crystal & space group & system & functional & remark & result & experiment \\
\hline
Ca4Cl5F3 & Pm & - & DFT-r2SCAN & - & electron band mass 1.05 m0 & - \\
W2Ti2S7Se & P3m1 & -1.5% biaxial strain in the (0001) plane & r²SCAN+D3(BJ) & - & (0001) out-of-plane strain 0.527 % & - \\
Ga2AlP3 & P3m1 & - & r²SCAN0 & - & calculated band gap 3.12 eV & - \\
zircon-type LuVO$_{4}$ & I4$_{1}$/amd & at p = 6 GPa & PET-OMAD-S (machine-learned potential) & - & volume per atom 12.2 Å³/atom & LuVO4 (I41/amd) at ambient pressure: volume 12.80 Å³/atom (298 K, diffraction) \\
D019 Fe$_{3}$Sn & - & - & HISS & - & mean density of states in a window of roughly ±0.2 eV centred on E$_{F}$ 0.252 states/eV per atom; electron spin polarization in an energy window around E$_{F}$ -10.15 %; largest atomic spin magnetic moment 3.131 Bohr magnetons & ordered moment 2.27 μB (single crystal, for Fe, 2 K, SQUID saturation magnetisation per Fe) \\
BiSbSe$_{2}$Te & P2$_{1}$/m & - & HSE06+D3(BJ) & - & calculated min. direct gap 0.754 eV; hole effective mass (harmonic mean over directions) 0.157 m0; G$_{Hill}$ 26.52 GPa; Young's modulus E in the Hill approximation 65.48 GPa; VRH Poisson's ratio 0.234 & BiSbSe2Te (alloy, R-3m): band gap 0.26 eV (5 K, onset of infrared transmittance) \\
rock-salt BaO & Fm-3m & +1% biaxial strain in the (001) plane & rigid-ion Morse (force field) & - & volume per atom 21.2 Å³/atom & - \\
InGaPSb & Pmm2 & - & DFT-HSE06 & - & calculated min. direct gap 0.343 eV & - \\
Mn3Ge & Fm-3m & - & vdW-DF-cx & doubtful: it includes the strain energy of another functional's geometry & formation energy from the elements 0.20 eV atom⁻¹ & - \\
Ba$_{2}$CaH$_{6}$ & Fm$\bar{3}$m & - & PET-OMAD-S+D3(BJ) (machine-learned potential) & - & frequency of the lowest Γ-point optical mode (negative values denote imaginary frequencies) -151.1 cm^-1 & - \\
Hf3ZrSe8 & P-3m1 & at 4 GPa & rVV10 & - & frequency of the lowest Γ-point optical mode (negative values denote imaginary frequencies) 22.82 cm^-1 & - \\
TaNbC & P-1 & - & PBEsol+DMFT & - & largest long-lived d-shell local moment in the paramagnetic state 0.063 Bohr magnetons; maximum short-time (τ = 0) d-shell moment 1.679 Bohr magnetons; quasiparticle mass renormalisation 1.043 & - \\
Y3ScAg6 & Amm2 & - & DFT-r2SCAN & - & volume per atom 21.6 Å³/atom & - \\
HfPdCu$_{4}$ & F$\bar{4}$3m & - & PET-OMat-S (machine-learned potential) & - & volume per atom 13.6 Å³/atom & - \\
Rb$_{2}$HfCl$_{6}$ & P$\bar{3}$m1 & - & DFT-PBEsol & without LO-TO splitting & ω$_{max}$(Γ) 328 cm^-1 & - \\
PdCuP2 & P-3m1 & - & DFT-HSE06 & - & volume per atom 15.0 Å³/atom & - \\
Sc$_{2}$HfN$_{2}$ & R$\bar{3}$m & - & M06-SX & - & calculated band gap 0.00 eV & - \\
YMn2Si2 & Fmmm & - & DFT-PBEsol & doubtful: it relaxed to a cell whose proportions differ from the given one's by over 8% & mean density of states in a window of roughly ±0.4 eV centred on E$_{F}$ 0.618 states/eV per atom; electron spin polarization in an energy window around E$_{F}$ -6.01 %; largest atomic spin magnetic moment 1.749 Bohr magnetons & YMn2Si2 (I4/mmm): ordered moment 2.4 μB (for Mn) \\
Rb$_{4}$HgP$_{2}$ & R$\bar{3}$m & - & PBE0 & - & calculated band gap 2.01 eV & - \\
In$_{4}$SiGe$_{3}$O$_{14}$ & R$\bar{3}$m & - & DFT-r2SCAN & - & ε$_{∞}$ (isotropic average) 4.191; orientationally averaged refractive index in the long-wavelength limit 2.047; birefringence (n$_{e}$ − n$_{o}$) 0.021 & - \\
Zr$_{3}$RhAl$_{3}$Ge$_{2}$ & P$\bar{6}$2m & - & DFT-PBEsol & - & volume per atom 17.0 Å³/atom & - \\
AlGa3SnAs2Se & Cm & - & optB86b-vdW & doubtful: it includes the strain energy of another functional's geometry & formation energy from the elements -0.28 eV atom⁻¹ & - \\
Cu$_{2}$Ge & Fm$\bar{3}$m & - & DFT-HSE06 & - & calculated band gap 0.00 eV & - \\
Al2Ga3P4Sb & R3m & - & DFT-PBEsol & - & formation energy from the elements -0.37 eV atom⁻¹ & - \\